AgAlTe2 (I-42d) was studied in DFT-PBEsol, where its volume equals 30 Å³/atom. Measurements on it find a volume of 29.31 Å³/atom (diffraction). SnSi4Ge4C (Cm) was studied in MACE-MPA-0 (machine-learned potential), where its volume equals 20 Å³/atom. The Sn_Si⁰ defect (site 4 of 5) in SnSi₅C₃Ge₃ (Pmm2) (relative to the pure elements, supercell of 48 atoms) was studied in DFT-HSE06 (remark: doubtful: it includes the strain energy of another functional's geometry), where its defect formation energy equals 0.7 eV. The Al_Ni defect (site 3 of 3) in Co₃Ni₅ (Cmmm) (substituted fraction x = 1/20) was studied in DFT-PBEsol, where its density of states within about 0.4 eV of the Fermi level equals 1.236 states/eV per atom, its spin polarisation near the Fermi level equals -67.03 %, its net spin moment of the cell equals 30.88 μB and its largest spin moment on one atom equals 1.706 μB. Within DFT-HSE06, Pb₃Cd₄S₅Se₂ (P1) is found to have a theoretical widest gap near the Fermi level of 1.373 eV and a theoretical gap between filled and empty levels of 1.373 eV. La₂PtAl(11-20) surface (R3m) (film thickness 11.3 Å) was studied in r²SCAN+rVV10, where its surface energy equals 1.3 J/m2. ordered Sn₀.₅Ge₀.₅S₁.₅Se₀.₂₅Te₀.₂₅ (Cm) was studied in DFT-PBEsol, where its mean distance from Sn to its 6 nearest neighbours equals 2.606 Å and its mean distance from Ge to its 6 nearest neighbours equals 2.517 Å. Within DFT-r2SCAN, BaNbNiAs₂ (I-4m2) is found to have a density of states within about 0.4 eV of the Fermi level of 0.663 states/eV per atom. The Vac_Mo⁰ defect (4-fold site) in Mo₃VS₄Te₄ (Imm2) (relative to the pure elements, supercell of 24 atoms) was studied in DFT (LDA) (remark: doubtful: it includes the strain energy of another functional's geometry), where its defect formation energy equals 4.0 eV. Within PET-OMat-S+D3(BJ) (machine-learned potential), Rb₂TiBrCl₅ (I4mm) is found to have an energy of formation of -2.1 eV/atom. Y₂OS₂(0 0 1) surface (P2₁/c) (film thickness 13.4 Å) was studied in GAM, where its theoretical band gap equals 2.7 eV. Within vdW-DF-cx, Rb₄ZnCdPbSn (Cm) is found to have an energy of formation of -0.2 eV/atom. The Sb_Ge defect (8-fold site) in Ca₅Ge₃ (I4/mcm) (substituted fraction x = 1/12) was studied in DFT-HSE06, where its density of states within about 0.4 eV of the Fermi level equals 0.172 states/eV per atom. Within DFT-HSE06, RhCoNi4Al6 (Pmm2) is found to have a density of states within about 0.4 eV of the Fermi level of 0.226 states/eV per atom, a spin polarisation near the Fermi level of 3.66 % and a largest spin moment on one atom of 1.461 μB. Within EAM (force field), Au₆CuAl₂ (Fmmm) (remark: doubtful: it relaxed to a cell whose proportions differ from the given one's by over 8%) is found to have a shear modulus (Hill average) of 30.28 GPa, a Young's modulus (Hill average) of 84.62 GPa, a Poisson's ratio (Hill average) of 0.397, a longitudinal speed of sound in a polycrystal of 3.495 km/s, a transverse speed of sound in a polycrystal of 1.442 km/s and an elastic Debye temperature of 191.0 K. The B_N defect in Ti₂ZnN MAX phase (substituted fraction x = 1/8) was studied in DFT-PBEsol, where its density of states within about 0.4 eV of the Fermi level equals 0.583 states/eV per atom. Within SCAN+rVV10, the Ge_P defect in ordered GaP₀.₅Sb₀.₅ (I-42d) (substituted fraction x = 1/10) (remark: doubtful: it includes the strain energy of another functional's geometry) is found to have a substitution energy of 1.2 eV. The Au_Ni defect (site 2 of 3) in ordered YNi₂Ge₁.₅Si₀.₅ (P-4m2) (substituted fraction x = 1/16) was studied in DFT-PBEsol, where its substitution energy equals 0.4 eV. Zr substituting for Ta in Hf2TaMoSi2 (Pmc21) (1 in 4) was studied in MS-B86bl (remark: doubtful: it includes the strain energy of another functional's geometry), where its substitution energy equals 0.4 eV. Within SevenNet-0 (machine-learned potential), Au substituting for Ag in AgCuCdGeSe4 (I-4) (1 in 4) is found to have a substitution energy of 0.3 eV. RbLiRuF₆(11-20) surface (P312) (film thickness 7.9 Å) was studied in HSEsol, where its largest spin moment on one atom equals 3.053 μB. LaIrZn(1 0 0) surface (Pnma) (film thickness 10.6 Å) was studied in DFT-r2SCAN, where its mean distance to the nearest neighbour equals 2.690 Å, its distance between the film's outermost nuclei equals 9.977 Å and its shortest distance between two atoms equals 2.489 Å. Ru₂Ir₃Co₂(1 0 0) surface (C2/m) (film thickness 8.7 Å) was studied in vdW-DF2, where its theoretical band gap equals 0.0 eV. Within HISS, HfNbTi₂O₈(0 1 0) surface (Cmmm) (film thickness 10.0 Å) (remark: doubtful) is found to have an electron affinity of 5.1 eV.